First-principles data

| compound | space group | functional | result |
|---|---|---|---|
| MgAl2Ge2N4 | P-3m1 | r2SCAN | V/N 12.5 Å³ per atom |
| SrPbTe2 | I4_1/amd | r²SCAN+rVV10 | crystal density 6.39 g/cm^3; cohesive energy E_c 3.76 eV/atom |
| HfTi2O6 | Fddd | HSE06 | calculated E_g (direct) 4.07 eV |
| Gd8Lu4Al17Si3O45N3 | P1 | an estimate of Ce³⁺'s light (r²SCAN+U ΔSCF and a learned potential's force constants) | estimated bandwidth of each component of the Ce³⁺ emission doublet at 300 K 260 meV |